Calculated properties

Na$_{4}$MnFe$_{3}$O$_{8}$ (P2/m, monoclinic) | PBE+U | total magnetic moment per atom 0.06 Bohr magnetons per atom
cadmium dichloride (R$\bar{3}$m, rhombohedral) | PET-OMAD-S+D3(BJ) (machine-learned potential) | bulk modulus B$_{0}$ 26 GPa
La$_{2}$ScAlO$_{6}$ (P4/mmm, tetragonal) | r²SCAN | average volume per atom 12.1 Å^3/atom
ZrTiO4 (P-4m2), at 4 GPa | RPBE (remark: doubtful) | electron band mass 1.03 m_e
rock-salt silver monobromide | PET-MAD-S 1.6 (machine-learned potential) (remark: without LO-TO splitting) | highest-frequency Γ mode without LO–TO splitting 78 1/cm [expt.: highest zone-centre phonon = 85 cm⁻¹ (25 K, far-infrared reflection)]
vanadium difluoride (P4$_{2}$/mnm, tetragonal), biaxial ε$_{∥}$ = +1%, (001) plane | r2SCAN0 | largest atomic spin magnetic moment 2.739 μ_B
ordered BeTe$_{0.5}$S$_{0.5}$ (P$\bar{4}$m2, tetragonal) | TASK | calculated minimum direct energy gap 2.739 eV
TaW$_{2}$Mo$_{3}$C$_{6}$ (P3m1, trigonal), biaxial ε$_{∥}$ = +0.75%, (0001) plane | PBE | D(E) averaged from about 0.4 eV below to about 0.4 eV above E$_{F}$ 0.296 states/eV per atom | strain energy per atom 2.872 meV per atom | average in-plane stress (σ$_{xx}$ + σ$_{yy}$)/2 (tensile > 0) 5.612 GPa
Ge$_{6}$SSe$_{2}$Te$_{3}$ (C2/m, monoclinic) | rev-vdW-DF2 (remark: doubtful: it includes the strain energy of another functional's geometry) | E$_{form}$ -0.19 eV per atom
Ga2ScBN4 (Pm), on the lattice of Ga2AlBN4 | PBEsol | calculated minimum direct energy gap 3.011 eV
NbMo$_{3}$ (Cmmm, orthorhombic) | PBEsol | D(E) averaged from about 0.2 eV below to about 0.2 eV above E$_{F}$ 0.508 states/eV per atom | average Fermi velocity 7.185 10⁵ m/s
Cs$_{5}$NaSe$_{3}$ (P$\bar{6}$2m, hexagonal) | PBE | density ρ 3.544 g/cm^3 | average nearest-neighbor distance ⟨d$_{NN}$⟩ 3.287 Å | unit-cell parameter a 9.726 Å | lattice parameter c 5.288 Å | mean first-shell distance ⟨R⟩ for the Cs site 3.736 Å
K2TaCl6 (Fm-3m), at 2 GPa | PBE | D(E) averaged from about 0.2 eV below to about 0.2 eV above E$_{F}$ 0.704 states/eV per atom
Sc$_{3}$CoB$_{4}$ (Immm, orthorhombic) | PBE | unit-cell parameter a 3.974 Å | lattice parameter b 5.131 Å | lattice parameter c 10.25 Å
MgZnO2 (R-3m) | SevenNet-l3i5 (machine-learned potential) | relative energy E$_{rel}$ (reference: C2/m structure) 2.27 meV per atom
Pb3SnSe4 (P4mm) | GLLB-SC | calculated minimum direct energy gap 1.203 eV